formula	symmetry	system	experiment	method	result
YAl₄N₅	R3̄m, rhombohedral	-	-	DFT (PBEsol)	calculated smallest direct gap 1.228 eV
In₂PAs	Pmm2, orthorhombic	-	-	DFT (PBEsol)	lattice constant a 4.234 Å; lattice constant b 4.234 Å; lattice constant c 17.92 Å; density 5.202 g/cm³; mean distance to the nearest neighbour 2.581 Å; shortest distance from P to its first shell of neighbours 2.561 Å
C54 titanium disilicide	Fddd, orthorhombic	uniaxial strain ∥ [001]: +2%	-	PET-OMAD-S (machine-learned potential)	energy relative to the unstrained cell 5.493 meV/atom; uniaxial stress, positive in tension 6.319 GPa
Al₄Se₃S	P3m1, trigonal	(0001)-plane biaxial strain: +3%	-	GW (G0W0 from PBE)	calculated smallest direct gap 2.620 eV
1T-hafnium disulfide	P3̄m1, trigonal	-	-	r2SCAN+rVV10	lowest optical phonon at the zone centre (negative if imaginary) 158.1 cm⁻¹
Cu6CSe	P-6m2	at 12 GPa	-	SCAN	calculated band gap 0.00 eV
CoCu	P-6m2	-	-	DFT (PBEsol)	density of states within about 0.2 eV of the Fermi level 1.058 states/eV per atom; mean Fermi velocity 3.022 10⁵ m/s; spin polarisation near the Fermi level -67.40 %; largest spin moment on one atom 1.571 μB
Sc₃InAlN₅	R3m, rhombohedral	(0001) in-plane biaxial strain of +3.6%, no out-of-plane cell relaxation	-	DFT (LDA)	mean distance to the nearest neighbour 2.233 Å; shortest distance from N to its first shell of neighbours 2.180 Å; longest distance from N to its first shell of neighbours 2.316 Å
LiFe₆Ge₄	R3̄m, rhombohedral	(0001)-plane biaxial strain: -1.5%	unstrained LiFe6Ge4 (R-3m): volume 13.13 Å³/atom (diffraction)	PET-OMat-S (machine-learned potential)	volume 12.6 Å³/atom
InLiO	P4/mmm, tetragonal	-	-	MACE-MPA-0 (machine-learned potential)	elastic constant C44 28.69 GPa; Poisson's ratio (Hill average) 0.310; longitudinal speed of sound in a polycrystal 4.494 km/s; transverse speed of sound in a polycrystal 2.359 km/s; elastic Debye temperature 329.2 K
MgNi3Ir4O12	Im-3	-	-	DFT (r2SCAN)	largest spin moment on one atom 1.650 μB
Ti₈Al₂C₃N₃	P3̄m1, trigonal	-	-	MACE-MPA-0 (machine-learned potential)	energy of formation -1.17 eV/atom